Computed values

HSE06 gives a Gd(Lu) center in scheelite-type LuVO₄ (1 in 4) a calculated max. energy gap near E_F of 4.211 eV, a calculated HOMO-LUMO gap of 4.211 eV, a net spin magnetization integrated over the cell of 7 Bohr magnetons and a max. atomic spin moment m_s of 6.843 Bohr magnetons. As measured, LuVO4 (I41/amd) has an optical gap of 3.76 eV (at an unstated temperature, by optical absorption, on a single crystal).
HSE06 predicts that an As(P) center in rhombohedral F3 O4 P1 Sn3 (R3) (1 in 4) has a calculated max. energy gap near E_F of 4.878 eV and a calculated HOMO-LUMO gap of 4.878 eV. When F3 O4 P1 Sn3 (R3) is measured, the optical gap is 4.31 eV (at room temperature, by diffuse reflectance, on a powder).